Ca3GaO (Pm-3m), (001) biaxial strain, ε = -1.6%; hybrid DFT (HSE06) (remark: doubtful: the k-mesh, or the interpolation on it, may be too coarse); volume: 21.6 Å^3/atom
TaMoSi (P-62m); hybrid DFT (HSE06); density of states N(E) averaged over approximately E_F ± 0.2 eV: 0.245 states/eV per atom; Voigt–Reuss–Hill shear modulus: 140.0 GPa; VRH-averaged elastic modulus E: 354.5 GPa; single-crystal elastic constant C11: 436.3 GPa; single-crystal elastic constant C12: 170.4 GPa; single-crystal elastic constant C13: 167.9 GPa
TeAsI (P6_3mc); HSE06+D3; volume: 31.6 Å^3/atom
HgNi (Pm-3m), (001) biaxial strain, ε = -2.25%; vdW-DF2; volume: 17.7 Å^3/atom [expt.: unstrained HgNi (P4/mmm): volume 13.99 Å³/atom (diffraction)]
YNi4Cu (F-43m); DFT (PBEsol) (remark: without LO-TO splitting); top zone-centre optical mode: 352 1/cm
Sc2S2Te (Immm); DFT (r2SCAN); E_form: -1.96 eV per atom
Mg2CdSe2Te (Cmc2_1); DSH; calculated minimum direct energy gap: 3.388 eV
VRh3 (Pm-3m), +1.2% uniaxial strain along [001]; DFT-LDA; density of states N(E) averaged over approximately E_F ± 0.2 eV: 0.588 states/eV per atom; mean Fermi velocity ⟨v_F⟩: 4.936 10⁵ m/s; energy relative to the unstrained structure: 2.027 meV atom⁻¹; σ (uniaxial, tension positive): 4.153 GPa